Simulation summary

Fe₃GaBi (space group #166), (0001) biaxial strain, ε = -0.8% / DFT (PBEsol) / calculated band gap 0.0 eV
TiPtNi₂Si₄ (space group #6), using the ZrPtNi₂Si₄ cell parameters / DFT (r2SCAN) / calculated band gap 0.0 eV
BiSbSe₃, sheet, ε_biax = +2.4% in plane / DFT (PBE) / calculated band gap 0.5 eV
ScAl₃O₆ (space group #146), ε_[0001] = +3.6%, uniaxial / HSE03 / calculated band gap 6.9 eV
SnHf₃O₈ (space group #156) / HSE06@PBE / calculated band gap 5.5 eV
ordered WSe₀.₂₅Te₁.₇₅ (space group #6), (001) biaxial strain, ε = +1.5% / PBE+D3(BJ) / calculated band gap 0.0 eV
zinc-blende HfC (space group F-43m) / DFT (LDA) / calculated band gap 0.2 eV
Mg3Sb2 (space group P-3m1) / HSEsol / calculated band gap 0.6 eV [lab value: band gap 0.82 eV (0 K)]
ordered SnS₀.₅Se₀.₅, sheet / HSE06@PBE / calculated band gap 1.3 eV
PdCoSi₄ (space group #123) / BLYP / calculated band gap 0.0 eV
ordered W₀.₇₅Mo₀.₂₅Se₂ (space group #187), ε_[112̄0] = +2%, uniaxial / HSE06@PBE / calculated band gap 1.3 eV
Ge₂Sb₂Se₂Te₃ (space group #8), (001) biaxial strain, ε = +2.4% / hybrid DFT (HSE06) / calculated band gap 0.0 eV
ordered Na₀.₂₅Li₁.₇₅O (space group #8), (010) biaxial strain, ε∥ = +1%, ε⊥ = 0 / HSE06@PBE / calculated band gap 5.9 eV
Pb2SnTiO6 (space group Fm-3m) / hybrid DFT (HSE06) / calculated band gap 4.2 eV
β-germanium nitride, input structure in space group P63/m / PBE0@PBE / calculated band gap 4.1 eV
2H-tungsten disulfide (space group #194), -2.25% axial strain along [112̄0] at fixed cross-section / GW (G₀W₀@PBE) / calculated band gap 1.5 eV [lab value: unstrained WS2 (2H, P63/mmc): band gap 1.35 eV]
MgScSe₂I (space group #119), external pressure of 6 GPa / HSE03 / calculated band gap 2.5 eV
Sb2STe2 (space group R3m) / GW (G₀W₀@PBE) / calculated band gap 0.6 eV
tetragonal tungsten trioxide (space group #130), (001) biaxial strain, ε = +2.4% / PBE0@PBE / calculated band gap 2.8 eV [lab value: unstrained WO3 (P21/c): band gap 2.7 eV]
BaSrTiZrO₆ (space group #47), using the BaSrHfZrO₆ cell parameters / DFT (PBEsol) / calculated band gap 2.1 eV
ordered Ti₀.₅Hf₀.₅Si₂ (space group #22), using the TiTaSi₄ cell parameters / PW91 / calculated band gap 0.0 eV
Ti8Si5Ge3 (space group Cm), at 4 GPa / DFT (PBE) / calculated band gap 0.0 eV
MoSeTe (space group #187), (0001) biaxial strain, ε = +2.4% / HSE06@PBE / calculated band gap 0.7 eV
orthorhombic rubidium dihydrogen phosphate / HSE06@PBE / calculated band gap 6.9 eV
Ca₅OSe₄ (space group #139) / optB88-vdW / calculated band gap 1.9 eV
NbCrN₂ (space group #156) / DFT (r2SCAN) / calculated band gap 0.0 eV
Cr₂AlNbTe₆ (space group #146) / DFT (PBE) / calculated band gap 0.0 eV
AlCl3 (space group C2/m), +1.5% biaxial strain in the (001) plane, other dimensions held / PBE+D3 / calculated band gap 5.0 eV
BiSbSTe₂, sheet / hybrid DFT (HSE06) / calculated band gap 1.7 eV
VHfTaSe₆ (space group #156) / DFT (LDA) / calculated band gap 0.0 eV
Sn3CdO4 (space group Cm), on the lattice of Sn3GeO4 / PBE0 / calculated band gap 2.2 eV
CoS2 (space group Pa-3), at 1.5 GPa / hybrid DFT (HSE06) / calculated band gap 0.0 eV [lab value: CoS2 (Pa-3) at ambient pressure: band gap 0 eV (a metal, no gap)]